Computed values

## monoclinic Y₆AsS₅ (C2/m)
HISS results
DOS within ~0.4 eV of EF: 0.341 states/eV per atom

## PdTl2 (I4/mcm)
PBEsol results
volume: 21.7 Å³/atom
observed: volume 21.58 Å³/atom (diffraction)

## hexagonal BaCu₂Si (P6₃/mmc)
PBEsol results
C33: 106.6 GPa
C44: 11.57 GPa
Poisson's ratio (Voigt–Reuss–Hill average): 0.302

## orthorhombic Ca₂YAu₃ (Cmmm), (010) surface plane, 7.6 Å thick
LDA results
DOS within ~0.2 eV of EF: 0.582 states/eV per atom

## tetragonal UFe₂P₂ (P4/nmm), point defect Mn_{Fe} (4-fold site), x_Mn = 12.5%
AM05 results
remark: doubtful: the average over energy may be far from the value at the Fermi level itself, and can even change the other way
DOS within ~0.4 eV of EF: 1.298 states/eV per atom

## rhombohedral TaMoS₃Se (R3m), point defect As_{Se}, 1 in every 4 substituted
r²SCAN+D3(BJ) results
DOS within ~0.4 eV of EF: 0.526 states/eV per atom

## triclinic Cu₃Nb₂O₈ (P-1), point defect As_{Nb}, 1 in every 4 substituted
PBEsol results
remark: not the ground state; doubtful
DOS within ~0.4 eV of EF: 0.283 states/eV per atom
total magnetic moment per cell: 5.59 Bohr magnetons

## LiTl (Pm-3m), (110) surface, 21.7 Å film
MACE-MPA-0 (machine-learned potential) results
surface formation energy: 0.45 J/m2

## cubic GeC₂N₄ (Pn-3m)
DD-RSH-CAM results
computed Eg: 7.89 eV

## AgAl3 (P4/nmm), (101) surface, 11.3 Å film
PET-OMAD-S (machine-learned potential) results
surface formation energy: 1.04 J/m2

## monoclinic Y₆CoCu₅ (C2/m), point defect Au_{Cu} (site 2 of 3), 1 in every 10 substituted
r²SCAN+rVV10 results
DOS within ~0.4 eV of EF: 0.652 states/eV per atom

## monoclinic Mg₄Al₂Ta₂SeN₇ (Cm), short dopant–dopant distance
r2SCAN results
computed widest DOS gap near the Fermi level EF: 3.249 eV
computed HOMO-LUMO energy gap ΔEHL: 0.000 eV

## antiperovskite Co3SnC (Pm-3m)
r²SCAN+rVV10 results
DOS within ~0.4 eV of EF: 0.458 states/eV per atom
spin polarization ratio near the Fermi energy: -32.93 %
largest atomic spin magnetic moment: 1.000 Bohr magnetons

## orthorhombic CaSn₂S₄ (Ama2)
PBEsol results
enthalpy of formation: -0.90 eV/atom

## orthorhombic Cd₆HgSe₃Te₄ (Imm2)
PBE0 results
computed widest DOS gap near the Fermi level EF: 1.643 eV
computed HOMO-LUMO energy gap ΔEHL: 1.643 eV

## trigonal HfNbCN (P3m1)
r²SCAN+SOC results
DOS within ~0.4 eV of EF: 0.315 states/eV per atom

## orthorhombic Nb₂W₂Mo (Fmm2), (110) surface plane, 9.1 Å thick
vdW-DF3-opt2 results
DOS within ~0.2 eV of EF: 0.840 states/eV per atom

## NiZn6 (Cmcm), neutral Zn vacancy (next to 2 Ni and 9 Zn), 28-atom cell
r2SCAN results
mean outward displacement of first-shell atoms from the defect site: -0.135 Å
maximum change in position of a host atom: 0.670 Å

## triclinic In₃Ga₅Se₄S₄ (P1), neutral point defect Oᵢ, 32-site supercell, all Δμ = 0 relative to the elemental phases
rMS-RPBEl results
remark: doubtful: it includes the strain energy of another functional's geometry
formation enthalpy: -1.04 eV

## monoclinic Cu₂CdGeSTe₃ (Cm), point defect Br_{Te} (site 1 of 2), 1 in every 12 substituted
SevenNet-0 (machine-learned potential) results
ΔE_sub: -0.44 eV

## rhombohedral CdAl₄P₄Se (R3m), point defect Sb_{Se}, 1 in every 4 substituted
r²SCAN+rVV10 results
remark: doubtful: the moment doesn't fit the electron count, so bands are partly filled on this k-mesh
total magnetic moment per cell: 0.778 Bohr magnetons
largest atomic spin magnetic moment: 0.221 Bohr magnetons

## tetragonal MgRh₄Zn₂Ge (P4/mmm)
HSE12s results
computed Eg: 0.00 eV

## Ga2Al3N5 (C2/m), (001) surface, 9.2 Å film
r²SCAN+D3(BJ)-ATM results
surface formation energy: 2.36 J/m2

## monoclinic Sr₂Ru₃O₈ (C2/m), (110) surface plane, 16.2 Å thick
PBEsol results
magnetic moment per atom: 0.09 μB/atom